Computed values

Within PBEsol, hexagonal CuSe is found to have a formation energy of -0.10 eV per atom. In the lab, it shows a formation enthalpy of -39.5 kJ/mol (298 K). Ag8GeS6 [Pna21] (on the r2SCAN structure) was studied in an optimally tuned hybrid with spin-orbit coupling, where its calculated band gap equals 1.72 eV. As measured, Ag8GeS6 (Pna21) has a band gap of 1.39 eV (single crystal, photocurrent quantum yield spectra). LaAgSb2 [P4/nmm] was studied in PBE, where its formation energy equals -0.75 eV per atom. bismoclite (BiOCl) was studied in B3LYP (remark: it relaxed far from the starting structure; the highest of several in any direction), where its LO phonon at Γ equals 537 cm⁻¹. Ba₂BiInS₅ [Cmc2₁] (using the r2SCAN-rVV10 relaxed structure) was studied in DD-r2SCANH with spin-orbit coupling, where its calculated least direct gap equals 2.87 eV. Within PBE, C15 TaV₂ is found to have a volume of 15.1 Å³ per atom. As measured, it has a volume of 15.29 Å³/atom (diffraction). Ba₂YCu₃O₇ [Pmmm] was studied in revTPSS, where its net magnetic moment equals 0.00 μB per atom. Within r2SCAN, CuSO₄·5H₂O [P1̄] is found to have a cohesive energy of 3.77 eV per atom.